Calculated properties

When Nd2O3 (neodymia) (space group P-3m1, No. 164) is calculated with HSE06, the volume is 15.4 Å³/atom. In the lab, Nd2O3 (P321) shows a volume of 15.35 Å³/atom (diffraction).
We ran PBEsol on Ba2TiSi2O8 (space group P4bm) and found that its volume is 14.5 Å³/atom. In the lab, it shows a volume of 14.54 Å³/atom (diffraction).
We ran r2SCAN+rVV10 on Tl2S5 (dithallium pentasulfide) (space group P2_12_12_1, No. 19) and found that its volume is 25.7 Å³/atom. In experiments on it, the volume is 25.97 Å³/atom (diffraction).
We ran r²SCAN on ZnAl2O4 spinel (space group Fd-3m) and found that its volume is 9.4 Å³/atom. Experimentally, ZnAl2O4 (Fd-3m) has a volume of 9.46 Å³/atom (diffraction).
When Ag4Se5Sn (space group P1, No. 1) (nonmagnetic calculation) is calculated with optB86b-vdW, the volume is 24.2 Å³/atom.
When Be3Ta2Zn (space group R-3m, No. 166) is calculated with r2SCAN+rVV10, the volume is 12.2 Å³/atom.
We ran r²SCAN on HfN4Sc4 (space group I4/m, No. 87) and found that its volume is 12.8 Å³/atom.
We ran r²SCAN on Bi3SbTe6 (space group P21/m) and found that its volume is 37.1 Å³/atom.